Simulation summary

crystal & symmetry & system & method & remark & result & experiment \\
\hline
monoclinic Cd$_3$MgS$_2$Te$_2$ & Pm & - & MACE-MPA-0 (machine-learned potential) & - & volume per atom 31 Å³/atom & - \\
triclinic C$_6$H$_{12}$N$_2$S$_4$ & P$\bar{1}$ & at 2 GPa & r2SCAN+D3(BJ) & doubtful & directionally averaged hole effective mass (harmonic mean) 1.740 mₑ & - \\
cubic niobium diarsenide & Pa$\bar{3}$ & - & PBEsol & - & volume per atom 21 Å³/atom & NbAs2 (C2/m): volume = 18.01 Å³/atom (295 K, diffraction) \\
monoclinic C$_7$H$_3$IN$_4$ & P2$_1$ & - & GLLB-SC & doubtful & m$_e$* 7.50 mₑ & - \\